First-principles data

Crystal, Symmetry, Case, Theory, Remark, Result, measured
tetragonal MnCoIn₂, P4/mmm, -, revPBE, -, D(E) averaged from about 0.4 eV below to about 0.4 eV above EF 0.966 states/eV per atom; spin polarization P close to the Fermi level -51.59 %; maximum atom-resolved spin moment 3.201 μ_B, -
trigonal ordered Cd₀.₅Hg₀.₅Te (112̄0) surface, P3m1, d_slab = 7.0 Å, PBE, -, E_vac − E_CBM 3.96 eV, -
rhombohedral PtAu (112̄0) surface, R3̄m, d_slab = 4.2 Å, PBEsol, -, γ_surf 1.89 J m⁻², -
trigonal strontium cerium oxide (SrCeO₃), P3m1, -, HSE06, -, calculated smallest direct gap 3.710 eV, -
rock-salt barium sulphide (110) surface, -, d_slab = 11.2 Å, revPBE+D3, -, calculated band gap Eg 1.81 eV, "bulk BaS (NaCl structure, Fm-3m): band gap = 3.81 eV (2 K, indirect, X-Gamma)"
cubic MnCoAlSi (110) surface, F4̄3m, d_slab = 4.0 Å, MACE-MPA-0 (machine-learned potential), -, γ_surf 1.44 J m⁻², -
Sr3Ta2NbO9, P-3m1, -, r2SCAN, -, volume per atom 13.1 A^3/atom, -
rhombohedral ordered Hg₀.₅Zn₀.₅Se₀.₅Te₀.₅ (112̄0) surface, R3m, d_slab = 4.3 Å, LDA, -, calculated smallest direct gap 1.491 eV, -
trigonal tellurium (Te), P3₁21, "substitutional iodine (I(Te)), 1 out of 27", PBE, -, average distance from the dopant site to its 2 nearest neighbors 3.248 Å, -
rutile GeO2, P42/mnm, -, LDA, -, calculated band gap Eg 1.46 eV, band gap = 4.68 eV (rutile)
SC16 aluminium arsenide, -, "neutral aluminum interstitial (Alᵢ), 32-site supercell, μ_Al at the Al-rich limit", PBEsol, -, formation energy E_f 2.36 eV, -
orthorhombic ZrTa₂C₃, Immm, -, PBE, -, lattice parameter a 3.210 Å; cell parameter along the b axis 4.549 Å; cell parameter along the c axis 9.638 Å; mass density 11.54 g/cm³; mean NN distance 2.252 Å; separation of the closest pair of atoms 2.243 Å, -
fcc Ir, Fm-3m, -, r2SCAN, -, D(E) averaged from about 0.4 eV below to about 0.4 eV above EF 0.856 states/eV per atom, -
GeSb2Te4, R-3m, "neutral Sb vacancy, 28-atom cell", LDA, -, D(E) averaged from about 0.4 eV below to about 0.4 eV above EF 0.489 states/eV per atom, -
cubic tantalum metal (Ta), Im3̄m, "neutral carbon at an interstitial site (Cᵢ), periodic cell with 32 atoms", PBEsol, -, D(E) averaged from about 0.4 eV below to about 0.4 eV above EF 1.102 states/eV per atom, -
MgZnSSe, R3m, "(11-20) surface, 4.0 Å film", PBE+D3(BJ), -, ionization potential (IP) 6.12 eV, -
monoclinic CdInAlO₄, Cm, "neutral cadmium-site vacancy (V(Cd)), biaxially strained by -1.6% in the (112̄0) plane (ordered-cell indices), supercell of 28 atoms", PBEsol, -, M_tot per cell 2 μ_B; maximum atom-resolved spin moment 0.327 μ_B, -
rhombohedral ordered Na₀.₅Li₀.₅TaO₃, R3, "neutral tantalum-site vacancy (V(Ta)) (site 1 of 2), periodic cell with 40 atoms", PBE, -, average outward displacement of the defect's nearest neighbors 0.218 Å; maximum change in position of a host atom 0.594 Å, -
α-Ga2O3, R-3c, "(0001) surface, 9.0 Å film", PBE, -, ionization potential (IP) 6.89 eV, -
monoclinic ordered Ba₀.₅Sr₀.₅O, C2/m, "neutral oxygen-site vacancy (V(O)), biaxially strained by -3.6% in the (112̄0) plane ({110} in cubic notation), cell of 36 atoms, elemental reference states", PBEsol, -, formation energy E_f 6.08 eV, -
rock-salt PbTe, Fm-3m, "(001) surface, 9.7 Å film", WC, -, E_vac − E_CBM 3.78 eV, "PbTe (cubic, Fm-3m): electron affinity = 4.6 eV (298 K)"
ZrTiSi4, F222, "(110) surface, 6.4 Å film", PBEsol, -, vacuum work function 4.04 eV, -
tetragonal silver indium ditelluride (AgInTe₂), P4̄m2, -, MACE-MPA-0 (machine-learned potential), -, volume per atom 35.1 A^3/atom, AgInTe2 (I-42d): volume = 33.02 Å³/atom (diffraction)
monoclinic Hg₅ZnSe₃Te₃, Cm, -, SevenNet-l3i5 (machine-learned potential), -, volume per atom 32.6 A^3/atom, -
stishovite (SiO2), P42/mnm, "(100) surface, 4.2 Å film", PET-OMat-S (machine-learned potential), -, γ_surf 0.94 J m⁻², "SiO2 (amorphous): mean surface energy = 0.259 J/m² (296 K, surface enthalpy, dried precipitated silica gel, heat of solution calorimetry)"
monoclinic ordered Ge₁.₅Si₃.₅C, Cm, -, PET-OMat-S (machine-learned potential), -, incompressibility 97 GPa, -
HgZnSe2, P63mc, "(10-10) surface, 7.2 Å film", PBEsol, -, γ_surf 0.28 J m⁻², -
rhombohedral ordered Ba₀.₅Sr₀.₅TiO₃, R3m, -, PBE+U, -, calculated largest spacing between adjacent energy levels near the Fermi level 2.737 eV; calculated HOMO-LUMO gap 2.737 eV, "Ba0.5Sr0.5TiO3 (alloy, Pm-3m): optical gap = 3.05 eV (film, spin-coated at 5500 rpm on Si(100), annealed 850 C, reflectance Tauc plot)"
hexagonal Ta₂NbN₃ (101̄0) surface, P6̄2m, d_slab = 13.5 Å, PBEsol, -, mean NN distance 2.045 Å; slab thickness between the outermost nuclei 12.53 Å; separation of the closest pair of atoms 1.964 Å, -
In3PAsSb, P3m1, "(11-20) surface, 4.4 Å film", PBE, -, E_vac − E_CBM 3.63 eV, -
tetragonal Hf₂TaC₃ (001) surface, I4/mmm, d_slab = 6.9 Å, PBE, -, calculated band gap Eg 0.00 eV, -
monoclinic TaZrTe₂S₂, P2/m, -, LDA, doubtful: it includes the strain energy of another functional's geometry, formation energy referenced to the P2/m phases of TaZrS₄ and TaZrTe₄ 16.13 meV/atom, -